First-principles data

rVV10 run on HfTe5 (space group Cm, no. 8), nanosheet, 1L finished: calculated E_gap = 0.3 eV; vs experimental value: bulk HfTe5 (Cmcm): band gap = 0.01 eV (single crystal, 4.2 K, magneto-infrared Landau level spectroscopy)
HSE03 run on Ni2CuAl3 (space group P4/mmm, no. 123) finished: calculated E_gap = 0.0 eV
TM run on BaAu3Tl3 (space group Pmmn) finished: calculated E_gap = 0.0 eV
HSE06 run on Zr2Ni2Ag (space group P4/mbm), (101) surface, 8.9 Å film finished: calculated E_gap = 0.0 eV
PBEsol run on Nb5WMo4 (space group P4/mmm) finished: calculated E_gap = 0.0 eV
HSEsol run on Nb8V2Mo (space group C2/m, no. 12) finished: calculated E_gap = 0.0 eV
PBEsol run on BaCa6 (space group R-3, no. 148) finished: calculated E_gap = 0.0 eV
r2SCAN run on tolovkite (IrSbS) (space group P213), (001) surface, 15.1 Å film finished: calculated E_gap = 0.6 eV
PBEsol run on Zr2Ni3CuGa2 (11-20) (space group P3m1, no. 156), slab thickness = 8.2 Å finished: calculated E_gap = 0.0 eV
AM05 run on Ti5O (space group C2/c, no. 15) finished: calculated E_gap = 0.0 eV
HISS run on RbLi2BiCl6 (11-20) (space group R-3, no. 148), slab thickness = 9.9 Å finished: calculated E_gap = 4.9 eV
r²SCAN+SOC run on Ti4PtZn (space group P4/mmm), (101) surface, 8.9 Å film finished: calculated E_gap = 0.0 eV